Calculations on Ga3AlP3Sb (P3m1) (+3% biaxial strain in the (10-10) plane) with PET-OMAD-S+D3(BJ) (machine-learned potential) yield an atomic volume of 22.2 Å³/atom.

With PBE+U, we obtain for Sr3ScFeO6 (R-3c) an atomic volume of 14.1 Å³/atom.

Calculations on GeBi2Te4 (R3m) (under biaxial strain of +1.5% in the (0001) plane) with rVV10 yield an atomic volume of 34.6 Å³/atom. Experiment gives unstrained GeBi2Te4 (R-3m) a volume of 29.61 Å³/atom (diffraction).

Calculations on Hf2InC MAX phase (P63/mmc) (+4.5% biaxial strain in the (0001) plane) with PET-MAD-S 1.6 (machine-learned potential) yield an atomic volume of 18.8 Å³/atom.

Calculations on paraelectric LiNbO3 (R-3c) with GGA-PBEsol yield an atomic volume of 10.6 Å³/atom. Measurements on LiNbO3 (R-3c) find a volume of 10.29 Å³/atom (diffraction).

Calculations on Nb (Im-3m) with PW91 yield an atomic volume of 18.0 Å³/atom. As measured, it has a volume of 18.07 Å³/atom (diffraction).

Calculations on Gd2Au2GaP (gadolinium gold gallium phosphide) (P-6m2) (external pressure of 6 GPa) with GGA-PBEsol yield an atomic volume of 19.3 Å³/atom.

With MACE-MPA-0 (machine-learned potential), we obtain for MnSiN2 (Cm) an atomic volume of 10.4 Å³/atom. In experiments on MnSiN2 (Pna21), the volume is 10.83 Å³/atom (diffraction).